First-principles data

Formula & Symmetry & System & Method & Remark & Result & measured \\
\hline
BaPtSi3 & I4mm & (100) surface plane, 4.4 Å film & DFT (PBE) & doubtful: it includes the strain energy of another functional's geometry & surface energy σ 0.73 J/m² & - \\
CuAgBr2 & R3m & (11-20) surface, 4.1 Å film & DFT (PBEsol) & - & surface energy σ 0.11 J/m² & - \\
ZrSiSe & P4/nmm & - & DFT (PBEsol) & - & a 3.606 Å; c 8.300 Å; D_calc 6.103 g/cm³; mean nearest-neighbour (NN) spacing 2.676 Å; minimum atomic pair distance r_min 2.550 Å & a = 3.624, c = 8.36 Å (diffraction), density 5.98 g/cm³ (tetragonal, X-ray density) \\
Hf2Mo2CN & Cmmm & - & DFT (PBEsol) & - & electronic density of states near the Fermi level (within about 0.4 eV) 0.599 states/eV per atom & - \\
Ag4I3Br & Pm-3m & - & GFN1-xTB (tight binding) & - & S-wave velocity of the polycrystalline material 1.512 km s⁻¹; Debye temperature from elastic constants 167.4 K & - \\
Si2GeSn & P3m1 & neutral Sn-on-Ge antisite, 36-atom cell, from the pure elements & DFT (PBEsol) & - & formation energy 0.11 eV & - \\
Si3C & Imm2 & B on the Si site (site 1 of 3), 3.33% B & r2SCAN meta-GGA & - & a 3.343 Å; unit cell dimension b 11.51 Å; c 6.035 Å; mean nearest-neighbor distance dNN of the dopant site 1.716 Å; ΔV/V (per-atom volumes) -2.421 % & - \\
Na2Li2TaNb3O12 & R3 & - & DFT-LDA & - & Debye temperature from elastic constants 539.5 K & - \\
In3GaSbN3 & Pm & - & DFT (PBEsol) & doubtful: the cell and its end members may not have kept one structure & excess enthalpy over a mechanical mixture of Pm In3GaN4 and Pm In3GaSb4 178.5 meV/atom & - \\
GeMg2Se3 & P-3m1 & (11-20) surface plane, 3.9 Å film & DFT (PBE) & - & mean nearest-neighbour (NN) spacing 2.537 Å; film thickness (nucleus to nucleus) 2.372 Å; minimum atomic pair distance r_min 2.514 Å & - \\
Ge4S2SeTe & Pm & sheet, 2 layers & DFT (PBE) & doubtful & E_vac − E_VBM 3.97 eV & - \\
Ta2Nb2CN3 & C2/m & (010) surface plane, 4.5 Å film & r2SCAN meta-GGA & doubtful: it includes the strain energy of another functional's geometry & surface energy σ 2.88 J/m² & - \\